DFT results

Compound & Space group & System & measured & Functional & Result \\
\hline
Na2AgNbO2 & P-6m2 & - & - & r²SCAN & ΔH$_f$ -1.58 eV atom⁻¹ \\
tetragonal FeGeTh & No. 109 & - & - & r²SCAN & max. atomic moment 2.45 Bohr magnetons; magnetization 0.00 T; absolute value of the spin polarization at E$_F$ 0.0 %; FM stabilisation energy against the most favourable competing order -36 meV per magnetic atom \\
monoclinic aluminium orthophosphate & No. 5 & temperature: 1200 & - & PET-MAD, by classical dynamics at 300 K & linear thermal expansion coefficient at 300 K from molecular dynamics with a universal interatomic potential -2.3 ppm/°C \\
LiMnF3 & R3 & - & - & r²SCAN & calculated density 3.52 g/cm3; cohesive energy (E$_{coh}$) 4.45 eV atom⁻¹ \\
BiPd4Te7 & P3m1 & - & - & optB86b-vdW & V/N 25.0 Å³ per atom \\
zircon-type gadolinium orthovanadate & - & - & volume = 13.86 Å³/atom (293 K, diffraction) & r²SCAN+rVV10 & V/N 13.6 Å³ per atom \\
tetragonal barium diamide & No. 141 & - & - & G0W0 from r²SCAN & calculated E$_g$,dir − E$_g$ (G0W0, no excitonic effects) 0.08 eV \\
InBi & P4/nmm & no spin & - & r²SCAN & ΔH$_f$ -0.03 eV atom⁻¹ \\
cubic S$_4$Y$_2$Zn & No. 227 & - & - & r²SCAN & V/N 23.6 Å³ per atom \\
wurtz-kesterite Li$_2$Se$_4$SnZn & - & - & - & r²SCAN & ΔH$_f$ -0.95 eV atom⁻¹ \\
cubic AgCrF$_6$Pd & No. 216 & - & - & r²SCAN+U & V/N 14.6 Å³ per atom \\
monoclinic Br$_6$K$_2$MnPd & No. 14 & - & - & r²SCAN+U+rVV10 & calculated density 4.25 g/cm3; energy above the convex hull of competing phases 34 meV/atom \\